Calculated properties

GW (G0W0@r²SCAN) run on RbInS2 [C2/c] finished: computed energy gap = 3.95 eV
DD-r²SCANH with spin-orbit coupling run on cuprite Cu2O finished: computed energy gap = 1.71 eV [experiment: band gap = 2.1 eV (298 K)]
HSE06 run on triclinic Gd4Ti3O12 [P-1, No. 2] finished: computed energy gap = 4.45 eV
DD-RSH-CAM with spin-orbit coupling run on rhombohedral GaAlO3 [R3c, No. 161] finished: computed energy gap = 7.49 eV [experiment: GaAlO3 (alloy, R-3c): band gap = 6.45 eV (film, XPS energy-loss onset)]
HSE06 run on tetragonal TlAgHg2As2Se6 [I-42m, No. 121] finished: computed energy gap = 1.67 eV
HSE06 run on triclinic Na6CaPdSc2O8 [P-1, No. 2] finished: computed energy gap = 3.48 eV
HSE06 run on Ge(TeO3)2 [P21/c] finished: computed energy gap = 5.27 eV
LDA run on cubic Sc3MgC [Pm-3m, No. 221] finished: computed energy gap = 0.00 eV
r²SCANh run on hexagonal BeMo3O7 [P63, No. 173] finished: computed energy gap = 1.70 eV
G0W0 with spin-orbit coupling run on tetragonal Sr4As2O [I4/mmm, No. 139] finished: computed energy gap = 2.32 eV
r2SCAN run on tetragonal Be2SnGeP4 [P-4m2, No. 115] finished: computed energy gap = 0.63 eV
DD-r²SCANH with spin-orbit coupling run on orthorhombic Rb2CuNbTe4 [Fddd, No. 70] finished: computed energy gap = 1.53 eV
G0W0 with spin-orbit coupling run on orthorhombic Pt2SiS2 [Pbcn, No. 60] finished: computed energy gap = 0.53 eV
HSE06 run on tetragonal AgI [P4/nmm] finished: computed energy gap = 2.33 eV [experiment: AgI (wurtzite, P63mc): band gap = 2.8 eV (300 K)]
DD-r²SCANH with spin-orbit coupling run on NiAs-type MgSe finished: computed energy gap = 3.92 eV [experiment: MgSe (zincblende, F-43m): band gap = 4.0 eV]
r²SCAN+U run on tetragonal MgMn2O4 [I41/amd, No. 141] finished: computed energy gap = 1.68 eV
HSE06 run on trigonal Be2Ga4Sn2SiO14 [P31, No. 144] finished: computed energy gap = 4.44 eV
r2SCAN run on orthorhombic HgZnTe2 [Pna21, No. 33] finished: computed energy gap = 0.60 eV
r²SCAN+rVV10 run on rhombohedral LiZr2Rh2AgSn2 [R3m, No. 160] finished: computed energy gap = 0.46 eV
r2SCAN run on tetragonal LiBa2GaP2Se [I-4m2, No. 119] finished: computed energy gap = 1.12 eV
r2SCAN run on orthorhombic CdZn2O3 [Imm2, No. 44] finished: computed energy gap = 0.52 eV
r2SCAN run on hexagonal Cu4CdSn [P-6m2, No. 187] finished: computed energy gap = 0.00 eV
HSE06 run on monoclinic BN [Pm, No. 6] finished: computed energy gap = 2.22 eV [experiment: BN (phase not stated): band gap = 6.0 eV]
r²SCAN+U run on orthorhombic FePt2SbO8 [Cmmm, No. 65] finished: computed energy gap = 0.24 eV
G0W0 with spin-orbit coupling run on pyrite-type RuS2 [Pa-3] finished: computed energy gap = 1.32 eV [experiment: band gap = 1.3 eV (pyrite, indirect, approximate, optical absorption)]
HSEsol run on hexagonal ZrI2 [P63/mmc, No. 194] finished: computed energy gap = 0.78 eV [experiment: ZrI2 (α (β-MoTe2 type), P21/m): band gap = 0.1 eV (approximate, electrical)]
HSE06 run on rhombohedral SnTa2O6 [R3m, No. 160] finished: computed energy gap = 3.78 eV
r²SCAN+rVV10 run on triclinic Cu2Hg2Cd2In2SnS9 [P1, No. 1] finished: computed energy gap = 0.61 eV
HSE06 run on monoclinic PdB5P7O26 [P2, No. 3] finished: computed energy gap = 3.47 eV
r²SCAN+rVV10 run on orthorhombic K4Pd [Cmcm, No. 63] finished: computed energy gap = 0.00 eV
r2SCAN run on Ti4V4Fe15Si9 [R3m] finished: computed energy gap = 0.00 eV
HSE06 run on tetragonal LiVRuSi [P4/nmm, No. 129] finished: computed energy gap = 0.11 eV